DFT results

Crystal	Symmetry	System	Method	Remark	Result	measured
GaSBr	Pmn21, #31	-	DFT-LDA	-	average volume per atom 23.7 Å³ per atom	-
MgCdZnTe3	R3m	-	r2SCAN meta-GGA	-	density 4.979 g/cc; mean nearest-neighbour distance 2.736 Å; lattice parameter along the a axis 4.497 Å; lattice parameter c 33.41 Å; average of the 4 shortest interatomic distances from the Te site 2.766 Å	-
HgIn4Bi4Se	R3m, #160	-	r2SCAN meta-GGA	-	minimum optical phonon frequency ω_min at the Γ point (imaginary modes negative) 15.18 1/cm	-
BaNi2P2	I4/mmm, #139	-	HSE12	doubtful: it relaxed to a cell whose proportions differ from the given one's by over 8%; without LO-TO splitting	maximum zone-center phonon frequency (no LO-TO splitting) 347 1/cm	-
ordered In0.5Ga0.25Al0.25Sb0.75As0.25	P1, #1	-	PET-OMat-S+D3(BJ) (machine-learned potential)	-	vL (polycrystal) 3.955 km s⁻¹; isotropic aggregate VS 2.159 km s⁻¹; elastic Debye temperature θD 230.4 K	-
delta′-niobium nitride	P63/mmc, #194	under uniaxial strain of +0.8% in the [0001] direction	HSE06 hybrid DFT	-	theoretical Eg 0.00 eV	unstrained NbN (Fm-3m): band gap = 0 eV (a metal, no gap)
Pt5SiAs	P4/mmm, #123	in the Ni5SiAs lattice	DFT (PBEsol)	-	DOS near EF (about ±0.2 eV) 0.348 states/eV per atom	-
CaFe2Si2	I4/mmm	-1% uniaxial strain along [100]	PBEsol+DMFT	-	largest paramagnetic-state d-shell local moment at long times 1.169 Bohr magnetons; largest instantaneous d-shell moment m_inst 2.019 Bohr magnetons; effective mass enhancement 2.593	-
Sn2Si2CGe3	Pmm2, #25	-	DFT-LDA	-	formation energy 0.37 eV/atom	-
dipotassium diselenide	P63/mmc, #194	-	DFT-LDA	without LO-TO splitting	maximum zone-center phonon frequency (no LO-TO splitting) 255 1/cm	-
ZrSnTaSe4Te2	Cm	-	HSE06 hybrid DFT	-	average volume per atom 30.1 Å³ per atom	-
Ta2NbOs3Rh6	C2/m	-	LAK	doubtful: it includes the strain energy of another functional's geometry	formation energy -0.37 eV/atom	-
Sr3LaO4	C2/m, #12	-	DFT (PBEsol)	-	formation energy -2.81 eV/atom	-
FeCuN	P4/nmm, #129	-	r2SCAN meta-GGA	-	DOS near EF (about ±0.2 eV) 0.449 states/eV per atom; spin polarization near EF -4.89 %; highest spin magnetic moment among all atomic sites 3.184 Bohr magnetons	-
Zr5Co	P4/mmm	+3% shear strain between [100] and [001]	HSE06 hybrid DFT	-	DOS near EF (about ±0.2 eV) 0.786 states/eV per atom; strain energy 2.887 meV atom⁻¹; stress in shear 1.544 GPa	-
stibnite (antimony trisulfide)	-	-	r2SCAN+D3(BJ)	-	minimum optical phonon frequency ω_min at the Γ point (imaginary modes negative) 23.89 1/cm	-